DFT results

LaMn$_{3}$Si$_{2}$ (lanthanum manganese silicide) (P6/mmm, No. 191), ferromagnetic (0001) planes stacked antiferromagnetically by DFT-PBEsol → volume 15.1 Å³ per atom
beryllium oxide (F$\bar{4}$3m, No. 216) by LDA (VWN) → calculated band gap 6.65 eV [observed: BeO (wurtzite, P63mc): band gap = 10.6 eV]
CaPbPt$_{3}$O$_{8}$ (calcium lead platinum oxide) (R3m, No. 160) by DFT-PBE → calculated smallest direct gap 0.697 eV
AlAsBiGa (R3m, No. 160), -0.5% (11$\bar{2}$0) biaxial strain by DFT (LDA) → density of states within about 0.2 eV of the Fermi level 0.060 states/eV per atom, energy relative to the unstrained cell 0.423 meV/atom, mean in-plane stress, positive in tension -0.561 GPa
intermetallic AuHg$_{3}$ (Pm$\bar{3}$m, No. 221) by PBE+D3(BJ) (remark: doubtful) → mean Fermi velocity 9.887 10⁵ m/s
tetragonal germania by DFT-PBE → energy relative to the P3121 structure 2.25 meV/atom
ordered Nb$_{0.5}$Ta$_{0.5}$N (P$\bar{6}$m2, No. 187), P$\bar{6}$m2 ordering, 62% unlike pairs by DFT-r2SCAN → volume 10.8 Å³ per atom
BaCCo$_{2}$O (Fmmm, No. 69) by DFT-PBE → lattice constant a 8.645 Å, lattice constant b 8.869 Å, lattice constant c 9.039 Å, density 5.429 g/cm³, mean distance to the nearest neighbour 2.063 Å
Li3AgCr2F12 (P-3) by PBE+U → largest spin moment on one atom 2.060 μB
AlBaF$_{2}$O$_{3}$P (P$\bar{6}$2c, No. 190), same cell size and shape as BaAlBO$_{3}$F$_{2}$ by DFT-PBEsol → calculated band gap 0.00 eV
Sr$_{3}$Ni$_{2}$O$_{5}$ (strontium nickel oxide) (Immm, No. 71), -2.4% (100) biaxial strain by vdW-DF2 → volume 14.4 Å³ per atom
cubic rubidium tin iodide by PBE+SOC → longitudinal speed of sound in a polycrystal 2.457 km/s, transverse speed of sound in a polycrystal 1.304 km/s, elastic Debye temperature 118.1 K
ordered InGa$_{0.5}$Al$_{0.5}$O$_{3}$ (P$\bar{6}$m2, No. 187), +0.5% (0001) biaxial strain by DFT-PBE (remark: without LO-TO splitting) → highest zone-center phonon frequency 698 cm⁻¹
intermetallic NiLi (Pm$\bar{3}$m, No. 221) by DFT-PBEsol → density of states within about 0.2 eV of the Fermi level 0.817 states/eV per atom, mean Fermi velocity 3.577 10⁵ m/s
ordered Ga$_{0.5}$Al$_{0.5}$As (P3m1, No. 156), -2.4% (0001) biaxial strain by DFT-PBEsol → volume 22.2 Å³ per atom
ordered MoS$_{0.5}$Se$_{1.5}$ (P$\bar{6}$m2, No. 187) by DFT (LDA) → formation energy -0.81 eV per atom